DFT results

triclinic La4Cu6MnS10 (space group P-1)
functional: optB88-vdW
computed band gap: 1.0 eV

AuCd-type MoPt
functional: DFT-LDA
V/N: 15 Å3/atom

γ′-Ni3Al (space group Pm-3m)
functional: AM05
spin magnetic moment μS on the nickel atom: 0.24 μ_B
experimental value: ordered moment = 0.075 μB (cubic Cu3Au type (L1_2), for Ni, magnetisation)

scheelite-type NaIO4
functional: r²SCANh
high-frequency dielectric constant ε∞: 2.85